At the MACE-MPA-0 (machine-learned potential) level, ZnCdSiGeO6 in R3, #146 shows a volume of 11.4 Å³/atom.
According to DFT (PBE), Zn2CdS3 in P3m1, #156 has a volume of 22.0 Å³/atom.
At the DFT (PBEsol) level, rutile-type silica shows a volume of 7.9 Å³/atom. As measured, SiO2 (P42/mnm) has a volume of 7.79 Å³/atom (diffraction).
At the DFT (PBE) level, SrBaRu2O6 in Fm-3m (-3% biaxial strain in the (001) plane) shows a volume of 12.5 Å³/atom.
At the DFT (LDA) level, NiS (nickel(II) sulfide) in Fm-3m, #225 shows a volume of 12.2 Å³/atom. Experiment gives NiS (R3m) a volume of 13.96 Å³/atom (diffraction).
According to PET-OMat-S (machine-learned potential), Al8AgCuNi2Pt4 in Imm2, #44 (+2% biaxial strain in the (001) plane) has a volume of 14.3 Å³/atom.
At the DFT (LDA) level, Al3As2Sb in P3m1, #156 shows a volume of 24.3 Å³/atom.
According to SevenNet-0 (machine-learned potential), Ag5Co6Ru3 in P3m1, #156 has a volume of 14.2 Å³/atom.
According to DFT (r2SCAN), AlCuTi2 in Cmmm, #65 (+1.2% uniaxial strain along [100]) has a volume of 15.1 Å³/atom.
According to DFT (PBE), Ta3SiC4 in P-43m, #215 has a volume of 13.2 Å³/atom.
According to PBE+D4, In6GaN2As5 in R3m has a volume of 24.0 Å³/atom.
According to PBE+D3(BJ), W2MoReTe8 in Pm (+1.6% uniaxial strain along [100]) has a volume of 24.6 Å³/atom.
At the DFT (LDA) level, L12 Ni3Ge shows a volume of 10.7 Å³/atom.
At the PET-MAD-S 1.6 (machine-learned potential) level, Au5Cu3Sn8 in P2/m (+2% uniaxial strain along [001]) shows a volume of 21.5 Å³/atom.
At the MACE-MPA-0 (machine-learned potential) level, Ni3Co3P2As4 in Cm, #8 shows a volume of 13.4 Å³/atom.
At the DFT (r2SCAN) level, CoCO3 (cobalt carbonate) in R-3c, #167 (+3% uniaxial strain along [0001]) shows a volume of 9.4 Å³/atom. Experiment gives unstrained CoCO3 (R-3c) a volume of 9.37 Å³/atom (diffraction).
At the PBE+U level, V4CaK2O12 in P4/mmm, #123 shows a volume of 17.8 Å³/atom.
According to PET-OMat-S (machine-learned potential), Ba3SrBi2 in Immm (+1.5% biaxial strain in the (010) plane) has a volume of 46.2 Å³/atom.
At the rev-vdW-DF2 level, Ta3SiGe4 in P-43m, #215 shows a volume of 24.6 Å³/atom.
According to DFT (PBEsol), Ti3HfCN in Amm2, #38 has a volume of 13.2 Å³/atom.
At the MACE-MPA-0 (machine-learned potential) level, WC-type niobium nitride (at 3 GPa) shows a volume of 10.8 Å³/atom. When NbN (P-6m2) at ambient pressure is measured, the volume is 10.44 Å³/atom (diffraction).
According to DFT (PBEsol), Ba2RuPbO6 in P4/mmm has a volume of 14.5 Å³/atom.
At the DFT (LDA) level, rutile MnF2 in P42/mnm shows a volume of 12.2 Å³/atom. Experimentally, it has a volume of 13.11 Å³/atom (diffraction).
At the PET-OMat-S (machine-learned potential) level, Ni2TaTiSi4 in P2/m, #10 shows a volume of 13.7 Å³/atom.